DFT results

formula & symmetry & case & functional & remark & result & lab value \\
\hline
monoclinic ordered TiSi0.75Ge0.25 & #10 & - & PBE & - & volume per atom 15 Å^3/atom & - \\
rhombohedral B2NP & #160 & - & rSCAN & - & electron effective mass 0.40 m0 & - \\
PbFCl-type BaFI & - & uniaxially strained by +1.6% along [100] & PBEsol & - & direction-averaged hole mass mh (harmonic mean) 0.877 m0; E(ε) − E(0) 0.783 meV/atom; uniaxial stress (tension positive) 0.609 GPa & - \\
trigonal ordered Ta0.5Nb0.5N & #156 & - & SevenNet-0 (machine-learned potential) & - & isotropic shear modulus μ (Hill approximation) 48.25 GPa; isotropic Young's modulus in the Voigt–Reuss–Hill (VRH) scheme 134.4 GPa; C11 262.2 GPa; C12 155.9 GPa; C13 163.0 GPa; C33 456.8 GPa & - \\
HgSiBi2 & P3m1 & at 4.5 GPa & revPBE & - & electronic DOS in a window of about ±0.2 eV centered on the Fermi energy 0.491 states/eV per atom; ⟨vF⟩ 4.904 10⁵ m/s & - \\
rhombohedral ordered ZnS0.5Te0.5 & #160 & (0001)-plane biaxial strain: -1.6% & PBEsol & - & theoretical minimum vertical band gap 0.212 eV & - \\
Cd2I3Cl & R-3m & - & vdW-DF-cx & - & volume per atom 34 Å^3/atom & - \\
orthorhombic InAuF4 & #65 & - & PBE+D3(BJ) & - & ΔEf -1.6 eV per atom & - \\
hexagonal CdS & #187 & - & PBE & doubtful: it includes the strain energy of another functional's geometry & ΔE relative to the WZ phase 331.4 meV/atom & - \\
trigonal Zn3SSeTe & #156 & - & Stillinger-Weber (force field) & - & lowest zone-center optical phonon frequency (negative if imaginary) 63.91 cm^-1 & - \\
tetragonal Co2RuTa & #123 & - & MACE-MPA-0 (machine-learned potential) & - & lowest zone-center optical phonon frequency (negative if imaginary) 89.75 cm^-1 & - \\
tetragonal Sn2HfBa3O9 & #123 & uniaxially strained by +1% along [110] & PBEsol & - & mean strain normal to the load axis -0.239 % & - \\
1T-PtSe2 & #164 & uniaxially strained by +2% along [0001] & PBE+D3(BJ) & - & unit-cell edge length a 3.760 Å; lattice parameter c 4.916 Å; crystal density 9.740 g/cc; average nearest-neighbor distance 2.526 Å; shortest Se–neighbor distance in the first coordination shell 2.526 Å; d_max from Se to its first coordination shell 2.526 Å & unstrained PtSe2 (CdI2 type, P-3m1): a = 3.73, c = 5.07 Å (X-ray diffraction); unstrained PtSe2 (P-3m1): density = 9.53 g/cm³ \\
TaPO & P21/c & - & MACE-MPA-0 (machine-learned potential) & - & B0 115 GPa & - \\
rhombohedral Si5C3Ge2 & #160 & applied [0001]–[1-100] shear of +3.38% & PW91 & - & electronic DOS in a window of about ±0.2 eV centered on the Fermi energy 0.224 states/eV per atom & - \\
cubic InF3 & #221 & cell parameters taken from ScF3 & BLYP & - & B0 135 GPa & - \\
orthorhombic SnPN3 & #38 & - & LDA & - & direction-averaged hole mass mh (harmonic mean) 0.945 m0 & - \\
tetragonal CuBa2HgO4 & #123 & (001)-plane biaxial strain: -1.5% & LDA & - & strain perpendicular to the (001) plane 1.174 % & - \\
trigonal Mo7NbN8 & #156 & uniaxially strained by -1% along [0001] & LDA & - & electronic DOS in a window of about ±0.4 eV centered on the Fermi energy 0.438 states/eV per atom & - \\
hexagonal SiO2 & #180 & (10-10)-plane biaxial strain: -0.8% & PBE & - & volume per atom 14 Å^3/atom & unstrained SiO2 (P6222): volume = 13.23 Å³/atom (diffraction) \\
thiospinel FeCr4CuS8 & - & - & PBEsol & - & volume per atom 16 Å^3/atom & volume = 17.36 Å³/atom (diffraction) \\
orthorhombic Zr3SrBa2O9 & #65 & - & LDA & doubtful & direction-averaged hole mass mh (harmonic mean) 1.206 m0 & - \\
MgCdSSe & R3m & - & HSE06 & - & theoretical energy band gap 1.7 eV & - \\
rhombohedral NiPSe3 & #146 & (0001)-plane biaxial strain: +1.5% & rev-vdW-DF2 & - & net spin moment 0.0 μ_B/atom & - \\